{"formula": "cubic ZrPbO₃", "case": "Pmmm initial structure", "xc": "SevenNet-0 (machine-learned potential)", "energy relative to the Pm-3m phase [meV/atom]": 0.00}
{"formula": "Sn", "sg": "Imma", "xc": "GGA-PBE", "remark": "doubtful", "energy relative to the Pm-3m phase [meV/atom]": -52.75}
{"formula": "simple cubic Sb", "case": "P21/m symmetry prior to optimization", "xc": "GGA-PBE", "remark": "doubtful: it includes the strain energy of another functional's geometry", "energy relative to the Pm-3m phase [meV/atom]": -10.29}
{"formula": "cubic TiBaO₃", "case": "Pmmm initial structure", "xc": "GGA-PBEsol", "energy relative to the Pm-3m phase [meV/atom]": 0.06}
{"formula": "ordered Hg₀.₇₅Zn₀.₂₅", "sg": "Fm-3m", "xc": "PET-OMat-S (machine-learned potential)", "energy relative to the Pm-3m phase [meV/atom]": 2.50}
{"formula": "PbSe", "sg": "Cmcm", "xc": "rev-vdW-DF2", "remark": "doubtful", "energy relative to the Pm-3m phase [meV/atom]": -162.4}
{"formula": "AlYO₃", "sg": "I4/mcm", "xc": "PW91", "remark": "doubtful: it includes the strain energy of another functional's geometry", "energy relative to the Pm-3m phase [meV/atom]": -82.51}
{"formula": "FeLaO₃", "sg": "Imma", "xc": "MACE-MPA-0 (machine-learned potential)", "energy relative to the Pm-3m phase [meV/atom]": -93.11}
{"formula": "cubic ZrBaO₃", "case": "P4mm symmetry prior to optimization", "xc": "GGA-PBEsol", "energy relative to the Pm-3m phase [meV/atom]": 0.01, "ν (Hill average)": 0.247, "longitudinal acoustic velocity (polycrystalline average) [km/s]": 6.875, "speed of sound (shear waves, polycrystal) [km/s]": 3.983, "Debye temperature from elastic wave velocities [K]": 537.0, "experiment": "Poisson's ratio 0.31, Debye temperature 544 K (from elastic constants, ultrasonic pulse echo)"}
{"formula": "S", "sg": "P3₁21", "xc": "PBE+D4", "energy relative to the Pm-3m phase [meV/atom]": -422.2}
{"formula": "cubic PbTiO3", "sg": "Pm-3m", "case": "started as Pmmm", "xc": "GGA-PBE", "energy relative to the Pm-3m phase [meV/atom]": 0.00}
{"formula": "wurtzite GaSb", "sg": "P6₃mc", "case": "wurtzite starting geometry", "xc": "RPBE", "energy relative to the Pm-3m phase [meV/atom]": -341.6}
{"formula": "tetragonal SrZrO3", "sg": "I4/mcm", "xc": "GGA-PBE", "energy relative to the Pm-3m phase [meV/atom]": -33.99}
{"formula": "Na3SI", "sg": "Pm-3m", "case": "started as R32", "xc": "HSE", "remark": "doubtful: it includes the strain energy of another functional's geometry", "energy relative to the Pm-3m phase [meV/atom]": -0.18}
{"formula": "cubic PbHfO3", "sg": "Pm-3m", "case": "started as Pmmm", "xc": "GGA-PBE", "remark": "doubtful: it includes the strain energy of another functional's geometry", "energy relative to the Pm-3m phase [meV/atom]": -0.01}
{"formula": "PbBaO₃", "sg": "Imma", "case": "C2/m symmetry prior to optimization", "xc": "GGA-PBEsol", "energy relative to the Pm-3m phase [meV/atom]": -25.72}
{"formula": "NaNbO3", "sg": "Pna21", "xc": "LDA", "energy relative to the Pm-3m phase [meV/atom]": -33.70}
{"formula": "TiSrO₃", "sg": "P4mm", "xc": "r²SCAN", "remark": "doubtful: it includes the strain energy of another functional's geometry", "energy relative to the Pm-3m phase [meV/atom]": 1.40}
{"formula": "CsHgBr3", "sg": "P63/mmc", "xc": "PBE+D3(BJ)", "remark": "doubtful: it includes the strain energy of another functional's geometry", "energy relative to the Pm-3m phase [meV/atom]": -9.30}
{"formula": "SrSnO3", "sg": "Imma", "xc": "GGA-PBE", "remark": "doubtful: it includes the strain energy of another functional's geometry", "energy relative to the Pm-3m phase [meV/atom]": -36.65}
{"formula": "AlLaO₃", "sg": "I4/mcm", "xc": "MACE-MPA-0+D3(BJ) (machine-learned potential)", "energy relative to the Pm-3m phase [meV/atom]": -4.73}
{"formula": "bcc Si", "xc": "PET-MAD-S 1.6 (machine-learned potential)", "energy relative to the Pm-3m phase [meV/atom]": 261.8}
{"formula": "SnCaO₃", "sg": "R3m", "xc": "r²SCAN", "energy relative to the Pm-3m phase [meV/atom]": -12.38}
{"formula": "Te", "sg": "C2/m", "xc": "PET-OMat-S (machine-learned potential)", "remark": "doubtful: it includes the strain energy of another functional's geometry", "energy relative to the Pm-3m phase [meV/atom]": 0.06}
{"formula": "cubic SnBaO₃", "sg": "Pm-3m", "case": "Pmmm initial structure", "xc": "GGA-PBEsol", "energy relative to the Pm-3m phase [meV/atom]": 0.00, "ν (Hill average)": 0.234, "longitudinal acoustic velocity (polycrystalline average) [km/s]": 6.238, "speed of sound (shear waves, polycrystal) [km/s]": 3.675, "Debye temperature from elastic wave velocities [K]": 501.8, "experiment": "Poisson's ratio 0.22 (cubic, ceramic), longitudinal speed of sound 6.37 km/s (at 95% of full density, at room temperature, by ultrasonic pulse-echo, on a polycrystal), transverse speed of sound 3814 m/s (ceramic, 95% dense, ultrasonic pulse-echo), Debye temperature 497 K (single crystal, calorimetric, flux-grown, undoped)"}
{"formula": "WO₃", "sg": "P-42₁m", "xc": "GGA-PBEsol", "energy relative to the Pm-3m phase [meV/atom]": -22.47}
{"formula": "PbCsF₃", "sg": "I4/mcm", "xc": "LDA", "remark": "doubtful: it includes the strain energy of another functional's geometry", "energy relative to the Pm-3m phase [meV/atom]": -10.77}
{"formula": "rhombohedral Bi", "sg": "R-3m", "xc": "r²SCAN", "remark": "doubtful: it includes the strain energy of another functional's geometry", "energy relative to the Pm-3m phase [meV/atom]": -77.60}
{"formula": "RbF", "sg": "F-43m", "xc": "PBE+D3(BJ)", "remark": "doubtful: it includes the strain energy of another functional's geometry", "energy relative to the Pm-3m phase [meV/atom]": 36.80}
{"formula": "tetragonal SrHfO3", "sg": "I4/mcm", "xc": "LAK", "remark": "doubtful: it includes the strain energy of another functional's geometry", "energy relative to the Pm-3m phase [meV/atom]": -24.50}
{"formula": "PbCsI₃", "sg": "P4/mbm", "xc": "GGA-PBE", "remark": "doubtful: it includes the strain energy of another functional's geometry", "energy relative to the Pm-3m phase [meV/atom]": -19.16}
{"formula": "KNbO3", "sg": "Amm2", "case": "started as Amm2", "xc": "GGA-PBEsol", "energy relative to the Pm-3m phase [meV/atom]": -5.93}